First-principles data

Compound & Space group & System & Method & Remark & Result & experimental value \\
\hline
Cs₂AgYI₆ & Fm3̄m & - & SevenNet-l3i5 (machine-learned potential) & - & Hill shear modulus 5.68 GPa; Young's modulus (Voigt–Reuss–Hill average) 15.38 GPa; elastic constant C11 26.33 GPa; elastic constant C12 13.33 GPa; elastic constant C44 5.19 GPa; Poisson's ratio νH in the Hill approximation 0.355 & - \\
CdHg₃Te₄ & P4̄3m & - & GGA-PBEsol & - & Hill shear modulus 13.99 GPa; Young's modulus (Voigt–Reuss–Hill average) 37.79 GPa; elastic constant C11 52.88 GPa; elastic constant C12 36.75 GPa; elastic constant C44 20.24 GPa; Poisson's ratio νH in the Hill approximation 0.350 & - \\
CoCu & I4₁/amd & - & EAM (force field) & - & Hill shear modulus 61.66 GPa; Young's modulus (Voigt–Reuss–Hill average) 161.9 GPa; elastic constant C11 185.8 GPa; elastic constant C12 121.0 GPa; elastic constant C13 124.8 GPa; elastic constant C33 188.5 GPa & - \\
Pd2Si & Fm-3m & - & SevenNet-0 (machine-learned potential) & - & Hill shear modulus 43.52 GPa; Young's modulus (Voigt–Reuss–Hill average) 120.0 GPa; elastic constant C11 225.5 GPa; elastic constant C12 133.8 GPa; elastic constant C44 42.03 GPa; Poisson's ratio νH in the Hill approximation 0.378 & - \\
löllingite (FeAs₂) & - & - & GGA-PBEsol & - & Hill shear modulus 123.1 GPa; Young's modulus (Voigt–Reuss–Hill average) 293.8 GPa & - \\
hcp Co & P6₃/mmc & - & EAM (force field) & - & Hill shear modulus 66.66 GPa; Young's modulus (Voigt–Reuss–Hill average) 178.9 GPa; elastic constant C11 264.8 GPa; elastic constant C12 158.8 GPa; elastic constant C13 124.0 GPa; elastic constant C33 362.2 GPa & shear modulus 78.5 GPa (298 K), Young's modulus 210 GPa (298 K), C11 307.1 GPa (hcp, single crystal, 298 K, adiabatic), C12 165 GPa (single crystal, 298 K), C13 102.1 GPa (hcp), C33 357 GPa (single crystal, ultrasound) \\
LiCo4Au2Cd & Pmmm & - & PET-OMat-S (machine-learned potential) & - & Hill shear modulus 41.43 GPa; Young's modulus (Voigt–Reuss–Hill average) 110.9 GPa & - \\
YScGaN3 & P3m1 & - & GGA-PBE & - & Hill shear modulus 64.11 GPa; Young's modulus (Voigt–Reuss–Hill average) 171.8 GPa; elastic constant C11 321.1 GPa; elastic constant C12 130.3 GPa; elastic constant C13 86.90 GPa & - \\
Ca₃SnO & Pm3̄m & at the lattice parameters of Sr₃SnO & GGA-PBE & - & Hill shear modulus 26.23 GPa; Young's modulus (Voigt–Reuss–Hill average) 55.36 GPa; elastic constant C11 44.90 GPa; elastic constant C12 8.67 GPa; elastic constant C44 33.61 GPa; Poisson's ratio νH in the Hill approximation 0.055 & - \\
Li₂GeMoSe₆ & R3̄ & - & PET-MAD-S 1.6 (machine-learned potential) & - & Hill shear modulus 19.97 GPa; Young's modulus (Voigt–Reuss–Hill average) 52.53 GPa; elastic constant C11 74.26 GPa; elastic constant C12 22.71 GPa; elastic constant C13 37.12 GPa; elastic constant C33 92.76 GPa & - \\
B2 ScPt & Pm3̄m & - & PET-OMAD-S (machine-learned potential) & - & Hill shear modulus 40.79 GPa; Young's modulus (Voigt–Reuss–Hill average) 111.3 GPa; elastic constant C11 168.4 GPa; elastic constant C12 121.6 GPa; elastic constant C44 59.24 GPa; Poisson's ratio νH in the Hill approximation 0.365 & - \\
Ta₄ZrN₅ & P6̄m2 & - & PET-OMat-S (machine-learned potential) & - & Hill shear modulus 198.2 GPa; Young's modulus (Voigt–Reuss–Hill average) 489.7 GPa; elastic constant C11 576.8 GPa; elastic constant C12 164.0 GPa; elastic constant C13 149.1 GPa; elastic constant C33 703.8 GPa & - \\
Sc₃InN₄ & Pmmm & - & PET-MAD-S 1.6 (machine-learned potential) & - & Hill shear modulus 138.3 GPa; Young's modulus (Voigt–Reuss–Hill average) 334.9 GPa; Poisson's ratio νH in the Hill approximation 0.210; aggregate compressional wave velocity VP 8.317 km s⁻¹; vt (polycrystal) 5.037 km s⁻¹; Debye temperature ΘD from the average sound velocity 731.3 K & - \\
TiGeO₄ & Cmmm & at the lattice parameters of SnGeO₄ & rigid-ion Morse (force field) & - & Hill shear modulus 110.6 GPa; Young's modulus (Voigt–Reuss–Hill average) 275.1 GPa & - \\
BaCdC2O6 & R-3m & on the lattice of BaMgC2O6 & GGA-PBEsol & - & Hill shear modulus 23.37 GPa; Young's modulus (Voigt–Reuss–Hill average) 66.22 GPa; elastic constant C11 213.8 GPa; elastic constant C12 110.4 GPa; elastic constant C13 107.0 GPa & - \\
spinel CdIn2O4 & Fd-3m & - & GGA-PBE & - & Hill shear modulus 44.34 GPa; Young's modulus (Voigt–Reuss–Hill average) 119.1 GPa; elastic constant C11 165.2 GPa; elastic constant C12 107.1 GPa; elastic constant C44 58.88 GPa & - \\
Fe₃Ni₃Se₈ & C2/m & - & MACE-MPA-0 (machine-learned potential) & - & Hill shear modulus 29.72 GPa; Young's modulus (Voigt–Reuss–Hill average) 77.11 GPa & - \\
GaSb & - & - & GGA-PBEsol & doubtful: differences from other cells or methods may come from unequal k-meshes, smearings or other settings & Hill shear modulus 30.99 GPa; Young's modulus (Voigt–Reuss–Hill average) 77.42 GPa & shear modulus 34.2 GPa (isotropic average of measured elastic constants), Young's modulus 76 GPa (cubic, 298 K) \\
NaScPd₆O₈ & Pm3̄ & - & SevenNet-l3i5 (machine-learned potential) & - & Hill shear modulus 31.63 GPa; Young's modulus (Voigt–Reuss–Hill average) 88.56 GPa; elastic constant C11 218.0 GPa; elastic constant C12 112.0 GPa; elastic constant C44 22.09 GPa; Poisson's ratio νH in the Hill approximation 0.400 & - \\
Na₃Co₃GeO₈ & P2/m & - & SevenNet-l3i5 (machine-learned potential) & - & Hill shear modulus 43.72 GPa; Young's modulus (Voigt–Reuss–Hill average) 115.8 GPa; Poisson's ratio νH in the Hill approximation 0.324; aggregate compressional wave velocity VP 5.980 km s⁻¹; vt (polycrystal) 3.050 km s⁻¹; Debye temperature ΘD from the average sound velocity 464.4 K & - \\
Sr₂ZrTiO₆ & P4/mmm & - & r2SCAN+rVV10 & - & Hill shear modulus 110.0 GPa; Young's modulus (Voigt–Reuss–Hill average) 274.3 GPa; elastic constant C11 325.3 GPa; elastic constant C12 127.8 GPa; elastic constant C13 91.77 GPa & - \\
Al2SbAs & P3m1 & - & PET-OMat-S (machine-learned potential) & - & Hill shear modulus 32.01 GPa; Young's modulus (Voigt–Reuss–Hill average) 80.84 GPa; elastic constant C11 102.6 GPa; elastic constant C12 38.35 GPa; elastic constant C13 27.99 GPa; elastic constant C33 117.0 GPa & - \\
HfSiN₂O & Cc & - & SevenNet-l3i5 (machine-learned potential) & - & Hill shear modulus 49.44 GPa; Young's modulus (Voigt–Reuss–Hill average) 133.3 GPa; Poisson's ratio νH in the Hill approximation 0.348; aggregate compressional wave velocity VP 6.255 km s⁻¹; vt (polycrystal) 3.018 km s⁻¹; Debye temperature ΘD from the average sound velocity 406.6 K & - \\
hcp Ni & - & - & EAM (force field) & - & Hill shear modulus 73.35 GPa; Young's modulus (Voigt–Reuss–Hill average) 190.3 GPa; elastic constant C11 301.1 GPa; elastic constant C12 137.3 GPa; elastic constant C13 77.01 GPa; elastic constant C33 246.7 GPa & Ni (Fm-3m): shear modulus 80 GPa; Ni (fcc, Fm-3m): Young's modulus 207 GPa (average) \\
CaB6 & Pm-3m & - & GGA-PBEsol & - & Hill shear modulus 83.46 GPa; Young's modulus (Voigt–Reuss–Hill average) 211.8 GPa; elastic constant C11 440.2 GPa; elastic constant C12 8.69 GPa; elastic constant C44 38.59 GPa & Young's modulus 452 GPa (CaB6 type) \\
Y₅InN₆ & C2/m & - & PET-MAD-S 1.6 (machine-learned potential) & - & Hill shear modulus 102.2 GPa; Young's modulus (Voigt–Reuss–Hill average) 251.6 GPa & - \\
InAl₃O₆ & R3 & at the lattice parameters of GaAl₃O₆ & MACE-MPA-0 (machine-learned potential) & - & Hill shear modulus 129.8 GPa; Young's modulus (Voigt–Reuss–Hill average) 336.8 GPa; elastic constant C11 492.4 GPa; elastic constant C12 224.1 GPa; elastic constant C13 169.0 GPa; elastic constant C33 403.6 GPa & - \\
CoSnSb₂ & R3m & - & PET-OMat-S (machine-learned potential) & - & Hill shear modulus 5.65 GPa; Young's modulus (Voigt–Reuss–Hill average) 16.32 GPa; elastic constant C11 66.70 GPa; elastic constant C12 48.14 GPa; elastic constant C13 36.60 GPa; elastic constant C33 61.68 GPa & - \\
Ni₂PtPd & Pmmm & - & MACE-MPA-0 (machine-learned potential) & - & Hill shear modulus 80.58 GPa; Young's modulus (Voigt–Reuss–Hill average) 212.9 GPa; Poisson's ratio νH in the Hill approximation 0.321; aggregate compressional wave velocity VP 4.840 km s⁻¹; vt (polycrystal) 2.483 km s⁻¹; Debye temperature ΘD from the average sound velocity 349.4 K & - \\
ScCu₂GaO₄ & P3̄m1 & - & GGA-PBE & - & Hill shear modulus 48.68 GPa; Young's modulus (Voigt–Reuss–Hill average) 130.7 GPa; elastic constant C11 198.5 GPa; elastic constant C12 73.38 GPa; elastic constant C13 93.44 GPa & - \\
Mn₄P & Pm3̄m & - & PET-OMat-S (machine-learned potential) & not the ground state & Hill shear modulus 17.37 GPa; Young's modulus (Voigt–Reuss–Hill average) 46.96 GPa; elastic constant C11 159.0 GPa; elastic constant C12 -0.32 GPa; elastic constant C44 1.28 GPa; Poisson's ratio νH in the Hill approximation 0.352 & - \\
GaAl₅P₃Sb₃ & Cm & - & LDA & doubtful & Hill shear modulus 33.88 GPa; Young's modulus (Voigt–Reuss–Hill average) 87.00 GPa; Poisson's ratio νH in the Hill approximation 0.284; empirically predicted hardness HV 5.116 GPa; aggregate compressional wave velocity VP 5.438 km s⁻¹; vt (polycrystal) 2.987 km s⁻¹ & - \\